vdW-DF2 run on Rb5Li6B11O22 in C2 finished: formation energy = -2.57 eV/atom
r²SCAN+D4 run on orthorhombic PdS2 in Pbca finished: volume = 19.4 Å³/atom; vs expt.: volume 18.99 Å³/atom (diffraction)
r²SCAN+D3 run on shandite-type Co₃Sn₂S₂ finished: formation energy = -0.33 eV/atom
r²SCAN0 run on La2MgTiO6 in P21/c, on the r2SCAN structure finished: calculated least direct gap = 6.02 eV
DFT-PBEsol run on B1 BaTe finished: volume = 41.9 Å³/atom; vs expt.: volume 42.62 Å³/atom (diffraction)
optB88-vdW run on monazite CePO₄ finished: lattice constant a = 6.502 Å, lattice constant b = 7.053 Å, lattice constant c = 8.244 Å, cell angle β = 126.40 degrees; vs expt.: b = 7.016 Å (diffraction, on the paper's own axes)
r²SCANh run on BaSO4 in Pnma (remark: of the electrons alone, at long wavelengths) finished: refractive index = 1.63, birefringence = 0.0139; vs expt.: refractive index 1.636 (barite, at 589 nm, single value), size of the birefringence 0.012 (barytes, at 589 nm, gamma minus alpha)
DFT-r2SCAN run on Rh finished: elastic constant C33 = 447 GPa, elastic constant C44 = 196 GPa, elastic constant C66 = 196 GPa; vs expt.: C44 184 GPa (fcc, 300 K)
DFT (LDA) run on perovskite KCuF3 in I4/mcm finished: formation energy = -2.29 eV/atom
optB88-vdW run on cubic Laves phase PrPt₂ finished: formation energy = -1.07 eV/atom
DFT-PBEsol run on PbCuAsS₃ in Pmn2₁ finished: formation energy = -0.32 eV/atom
r²SCANh run on CsYZnSe3 in Cmcm, on the r2SCAN+rVV10 structure finished: calculated band gap = 3.15 eV; vs expt.: band gap 2.29 eV (orthorhombic, single crystal, (001) face)
vdW-DF2 run on Na2SO3 in P-3 finished: formation energy = -1.80 eV/atom; vs expt.: formation enthalpy -263.1 kcal/mol (298 K)
r²SCAN0 run on AlB2-type LuB2 in P6/mmm finished: volume = 11.2 Å³/atom; vs expt.: volume 11.26 Å³/atom (diffraction)
r²SCAN+D3 run on TiN finished: longitudinal speed of sound = 10.3 km/s, transverse speed of sound = 6.17 km/s, Debye temperature = 963 K; vs expt.: longitudinal speed of sound 9.4 km/s (Brillouin scattering), transverse speed of sound 5.72 km/s (Brillouin scattering), Debye temperature 636 K (B1, calorimetric, computed per mole of metal atoms only, low-temperature specific heat)
RPBE run on Ni₂ZrAl in Fm3̄m finished: lattice constant a = 6.175 Å; vs expt.: a = 6.12 Å
G0W0 and the Bethe-Salpeter equation, for the lowest exciton, which may be dark or indirect run on RbAuCl4 in C2/c, on the r2SCAN+rVV10 structure finished: calculated optical gap = 2.42 eV; vs expt.: optical gap 2.37 eV (layered ABX4 type, monoclinic, powder absorption spectroscopy)
DFT-r2SCAN run on alpha-BiB3O6 in C2 finished: volume = 11.3 Å³/atom; vs expt.: volume 11.13 Å³/atom (diffraction)
rVV10 run on dwornikite (NiSO₄·H₂O) finished: lattice constant a = 6.830 Å, lattice constant b = 7.680 Å, lattice constant c = 7.455 Å, cell angle β = 117.17 degrees; vs expt.: a = 6.829, b = 7.605, c = 7.463 Å (monoclinic kieserite type (alpha), single crystal, 293 K, C2/c setting, single-crystal XRD, on the paper's own axes)
vdW-DF-cx run on hcp Re in P6₃/mmc finished: volume = 14.6 Å³/atom; vs expt.: volume 14.71 Å³/atom (diffraction)
DFT-r2SCAN run on YGa in Cmcm finished: net magnetic moment = 0.12 μB/atom
RPBE run on perovskite YTiO₃ finished: spin moment of Ti = 0.65 μB; vs expt.: ordered moment 0.77 μB (powder, for Ti, low temperature, neutron diffraction)
BEEF-vdW run on KOs₂O₆ in Fd3̄m finished: volume = 14.8 Å³/atom; vs expt.: volume 14.25 Å³/atom (diffraction)
optB88-vdW run on chalcopyrite LiGaTe₂ in I4̄2d finished: volume = 30.3 Å³/atom
rVV10 run on chalcopyrite CuGaS₂ finished: lattice constant a = 5.399 Å, lattice constant c = 10.685 Å; vs expt.: a = 5.36, c = 10.49 Å (chalcopyrite, 298 K)
BEEF-vdW run on siderite (FeCO₃) finished: formation energy = -1.22 eV/atom; vs expt.: formation enthalpy -740.6 kJ/mol (298 K)
r²SCANh run on AlN finished: highest phonon at Γ with LO-TO splitting = 937 cm⁻¹; vs expt.: zone-centre LO phonon 112.8 meV (wurtzite)
MS2 run on lacunar spinel GaV₄Se₈ in F4̄3m finished: volume = 20.1 Å³/atom; vs expt.: volume 20.02 Å³/atom (diffraction)
PBE+D3 run on columbite MnNb₂O₆ (remark: D3 may have made this false) finished: calculated least direct gap = 1.52 eV
DFT-PBEsol run on In₄(P₂S₆)₃ in P2₁/c finished: formation energy = -0.39 eV/atom
BLYP run on CeOs4P12 in Im-3 finished: net magnetic moment = 0.00 μB/atom
revTPSS run on Na₂Mg(CO₃)₂ in R3̄ finished: volume = 10.6 Å³/atom; vs expt.: volume 10.52 Å³/atom (diffraction)